DFT results

Crystal; Symmetry; Case; measured; Functional; Remark; Result
Co₂Si; Fm3̄m; ferromagnetic configuration; -; DFT-PBE; -; maximum atom-resolved spin moment 0.257 μB
SnZrS₄; -; nanosheet; -; DFT-HSE06; -; electron affinity 6.02 eV
TiPbBa₂O₆; Fm3̄m; -; -; DFT-PBE; without LO-TO splitting; highest optical phonon frequency at Γ 693 cm-1
MoWN₂; P3m1; -; -; DFT-PBE; -; ΔH_f -0.11 eV/atom
NiTiGe; Pnma; ε_biax = +2.4% in the (010) plane, all other strains zero; -; DFT-PBEsol; -; "strain energy 16.06 meV atom⁻¹; average in-plane stress (tensile positive) 8.447 GPa"
YSi2NbO8; I-4m2; -; -; DFT-PBEsol; -; atomic volume 11.0 Å^3/atom
PtCoFeMn; Pmm2; -; -; vdW-DF2; doubtful: it includes the strain energy of another functional's geometry; ΔH_f 0.02 eV/atom
SnSb₇; R3m; [112̄0] axis strained uniaxially by +1%; -; DFT-PBE; -; atomic volume 31.7 Å^3/atom
AlGa; P3̄m1; +1.2% equibiaxial strain in (0001); -; PET-MAD-S 1.6 (machine-learned potential); -; "strain energy 1.107 meV atom⁻¹; average in-plane stress (tensile positive) 0.866 GPa"
rutile-type MnF₂; -; +3.6% equibiaxial strain in (001); unstrained MnF2 (rutile, P42/mnm): band gap = 9.0 eV; LDA+U; not the ground state; theoretical band gap 2.27 eV
tolbachite (CuCl2); C2/m; -; volume = 21.92 Å³/atom (diffraction); rev-vdW-DF2; -; atomic volume 21.4 Å^3/atom
In2Al2PAs3; Pm; -; -; PET-OMat-S (machine-learned potential); -; ΔH_f -0.36 eV/atom
MnCd₂OF₄; Cmcm; -; -; PBE+U; -; ΔH_f -2.33 eV/atom
SiNb₂N₃; P3̄m1; -; -; SevenNet-l3i5 (machine-learned potential); -; atomic volume 9.8 Å^3/atom
TiO; P6₃/mmc; -; -; RPBE; doubtful: it includes the strain energy of another functional's geometry; total-energy difference E − E_C2/m 117.9 meV atom⁻¹
SnSiO₄; I4₁md; -; -; DFT-PBEsol; -; "average electronic part of the relative permittivity 4.023; long-wavelength index of refraction (isotropic average) 2.006; birefringence (n_e − n_o) 0.081"
Mo₂WTa₂; I4mm; -1.5% equibiaxial strain in (001); -; WC; -; theoretical band gap 0.00 eV
Ga2AlAsSb2; Imm2; -2% biaxial strain in the (001) plane; -; MS2; -; theoretical direct band gap 0.555 eV
Fe₄HfCa; P6̄m2; non-spin-polarized; -; DFT-PBEsol; -; atomic volume 13.7 Å^3/atom
GeZn₂O₄; I4̄2m; -; GeZn2O4 (R-3): band gap = 4.68 eV; DFT-PBEsol; -; theoretical band gap 1.86 eV
Ga₂InSb₂As; P3m1; +0.5% equibiaxial strain in (112̄0); -; MACE-MPA-0 (machine-learned potential); -; "strain energy 0.428 meV atom⁻¹; average in-plane stress (tensile positive) 0.455 GPa"
Cr₄C₃N; Pm3̄m; -; -; DFT-PBEsol; not the ground state; bulk modulus B 286 GPa
Ba2BiTaO6; R-3; -; -; DFT-r2SCAN; -; electron effective mass 0.49 mₑ
V₃RuO₈; Cmmm; -; -; DFT-PBE; doubtful; ΔH_f -2.04 eV/atom
Zn₃HgSe₂Te₂; Pmm2; [100] axis strained uniaxially by +0.5%; -; DFT-PBEsol; -; "strain energy 0.099 meV atom⁻¹; uniaxial stress (+ tensile, − compressive) 0.299 GPa"
VZr₂Sc; Pmm2; -; -; DFT-PBE; -; net spin moment 0.26 Bohr magnetons per atom
Cu₂NF; P4̄m2; -; -; DFT-PBE; -; "lattice parameter a 2.941 Å; unit cell dimension c 5.603 Å; mass density 5.487 g/cm³; average nearest-neighbor distance 1.961 Å; shortest N–neighbor distance in the first coordination shell 1.885 Å; maximum first-shell bond length around nitrogen 1.885 Å"
akimotoite (MgSiO3); R-3; at 2.5 GPa; MgSiO3 (R-3) at ambient pressure: volume = 8.75 Å³/atom (diffraction); rigid-ion Morse (force field); -; atomic volume 9.1 Å^3/atom
Al₃GaP₂Sb₂; P4̄m2; -; -; GW (G0W0 from PBE); -; theoretical direct band gap 1.376 eV
MoN; P6₃/mmc; fixed NbN cell; -; DFT-PBE; -; "average nearest-neighbor distance 2.215 Å; mean distance d_avg of the 6 nearest atoms from the Mo site 2.215 Å"
Cd₂SiO₄; I4/mmm; -; -; DFT-PBE; -; static dielectric constant 28.1
D019 Ti3Sn; P63/mmc; at 9 GPa; -; DFT-PBEsol; -; atomic volume 16.3 Å^3/atom